First-principles data

## B2 Ni2 Ra1 (Cmcm, No. 63)
r²SCAN results
net spin moment: 0.00 μ_B/atom

## Se3 Te1 Th2 (Pmn2<sub>1</sub>, No. 31), elements: metals
r2SCAN+rVV10 results
minimum anti-site pair energy: 6.97 eV

## Na2 O9 Si4 (C2/m, No. 12)
HSE results
calculated E<sub>g</sub> (direct): 6.45 eV

## Co20 Se42 Ta1 (P-3, No. 147)
r2SCAN+rVV10 results
layer exfoliation energy: 30.9 meV Å⁻²
exfoliation energy without dispersion correction: 11.7 meV Å⁻²

## Ba1 Cu2 O5 Sc2 Se2 Sr2 (I4/mmm, No. 139)
HSE results
calculated E<sub>g</sub> (direct): 2.84 eV
calculated electronic band gap E<sub>g</sub> with SOC included: 2.76 eV

## B1 Fe3 Zn3 (Pm, No. 6)
r²SCAN results
bulk modulus B<sub>0</sub>: 99 GPa

## AgPS3 (P42/mnm)
r2SCAN+rVV10 results
atomic volume: 23.3 A^3/atom
lab value: AgPS3 (C2/m): volume 21.13 Å³/atom (diffraction)

## Ca2 Ge1 I2 Sr1 (Fddd, No. 70)
r2SCAN+rVV10 results
density ρ: 3.96 g/cc
E<sub>hull</sub> (compound itself excluded from the hull): 31 meV per atom
cohesive energy: 3.53 eV/atom

## Ag3 In2 Mn1 (P-3m1, No. 164), (11-20) surface
r²SCAN results
surface energy γ: 0.73 J/m²

## Gd3 I3 K1 N1 O2 (Fmmm, No. 69)
HSEsol results
net spin moment: 0.00 μ_B/atom

## O9 Sc2 Se3 (P6<sub>3</sub>/m, No. 176)
r2SCAN+rVV10 results
density ρ: 3.68 g/cc
E<sub>hull</sub> (compound itself excluded from the hull): -16 meV per atom
cohesive energy: 4.99 eV/atom

## ZrNbNi6 (Pmm2)
r²SCAN results
bulk modulus B<sub>0</sub>: 208 GPa

## I6 Pb1 Ti1 (C2/c, No. 15)
r2SCAN+rVV10 results
formation energy per atom: -0.75 eV/atom

## Pb1 S1 (Cmcm, No. 63)
HSE06+D3 results
calculated E<sub>g</sub>: 1.52 eV
lab value: Pb1 S1 (Fm-3m): band gap 0.41 eV (powder, diffuse reflectance)

## Pt3 Rh1 Si2 (P-4m2, No. 115)
r²SCAN results
net spin moment: 0.00 μ_B/atom

## Al1 Gd1 Mg1 O4 (Pmc2<sub>1</sub>, No. 26)
r²SCAN results
remark: the magnetic order is undecided
net spin moment: 0.00 μ_B/atom